{"formula": "MgTiN2", "sg": "R-3m, rhombohedral", "case": "at a pressure of 3 GPa", "xc": "LDA", "volume [Å³/atom]": 9.3}
{"formula": "NaCl-type ZnS", "xc": "r²SCAN", "volume [Å³/atom]": 16.2, "measured": "ZnS (P63mc): volume 19.81 Å³/atom (diffraction)"}
{"formula": "MgLa2SiO6", "sg": "I4/m, tetragonal", "case": "(001) in-plane biaxial strain of +2.4%", "xc": "HSE06", "volume [Å³/atom]": 11.3}
{"formula": "Y4AuZn", "sg": "P4/mmm, tetragonal", "xc": "HSE06", "volume [Å³/atom]": 27.3}
{"formula": "CdIn2GeN4", "sg": "I-42m, tetragonal", "xc": "PET-MAD-S 1.6+D3(BJ) (machine-learned potential)", "volume [Å³/atom]": 14.2}
{"formula": "GaF3", "sg": "R-3c, rhombohedral", "xc": "PET-OMAD-S (machine-learned potential)", "volume [Å³/atom]": 11.8, "measured": "volume 11.77 Å³/atom (293 K, diffraction)"}
{"formula": "Ca3Zn3BiP2H3", "sg": "R3, rhombohedral", "xc": "PBEsol+D3", "volume [Å³/atom]": 16.6}
{"formula": "ordered In0.125Ga0.875Sb", "sg": "R3m, rhombohedral", "xc": "PBEsol", "volume [Å³/atom]": 29.3}
{"formula": "Au4SnSb", "sg": "P4mm", "xc": "HSE06", "remark": "doubtful: it relaxed to a cell whose proportions differ from the given one's by over 8%", "volume [Å³/atom]": 20.8}
{"formula": "Ag4CaSb2", "sg": "R-3m", "xc": "r2SCAN+D3(BJ)", "volume [Å³/atom]": 21.7}
{"formula": "MoAg2", "sg": "R-3m, rhombohedral", "xc": "PET-MAD-S 1.6 (machine-learned potential)", "volume [Å³/atom]": 16.6}
{"formula": "InGaBP3", "sg": "P3m1", "case": "+0.5% biaxial strain in the (0001) plane", "xc": "HSE06", "volume [Å³/atom]": 19.1}